Calculated properties

| Crystal | Symmetry | Case | Theory | Remark | Result | lab value |
|---|---|---|---|---|---|---|
| zinc-blende GaAs | F-43m | -3% biaxial strain in the (001) plane, other dimensions held | GGA-PBEsol | without LO-TO splitting | ω$_{max}$(Γ) 289 cm⁻¹ | unstrained GaAs (F-43m): highest zone-centre phonon = 269.1 cm⁻¹ (polycrystal, 295 K, micro-Raman) |
| Zn$_{3}$In$_{2}$S$_{6}$ | P3m1 | +1.2% biaxial strain in the (0001) plane | PBE+D3(BJ) | - | atomic volume 21.6 A^3/atom | unstrained Zn3In2S6 (P3m1): volume = 22.29 Å³/atom (diffraction) |
| TiSiO4 | P21 | - | r²SCAN | doubtful | directionally averaged hole effective mass (harmonic mean) 1.691 m_0 | - |
| NaGdO$_{2}$ | I4$_{1}$/amd | +2% biaxial strain in the (001) plane | r²SCAN | - | maximum local spin moment 6.864 μ_B | - |
| Hf$_{3}$S$_{3}$Te$_{2}$Se | P31m | -2% uniaxial strain along [11-20] | rev-vdW-DF2 | doubtful | mean density of states in a window of roughly ±0.2 eV centred on E$_{F}$ 0.127 states/eV per atom | - |
| ordered SrHf$_{0.5}$Zr$_{0.5}$O$_{3}$ | P4/mmm | - | SevenNet-l3i5+D3(BJ) (machine-learned potential) | - | atomic volume 14.3 A^3/atom | - |
| PtO$_{2}$ | Fm$\bar{3}$m | - | GGA-PBE | - | mean density of states in a window of roughly ±0.2 eV centred on E$_{F}$ 0.548 states/eV per atom; average Fermi velocity 4.820 10⁵ m/s; total energy with respect to the rutile-type structure 397.0 meV/atom | - |
| ordered In$_{0.5}$Ga$_{0.5}$Sb | P3m1 | - | GGA-PBEsol | - | volumetric mass density 5.626 g cm⁻³; average nearest-neighbor distance 2.698 Å; unit-cell parameter a 4.454 Å; length of lattice vector c 7.355 Å; average distance from the Sb site to its 4 nearest neighbors 2.739 Å | - |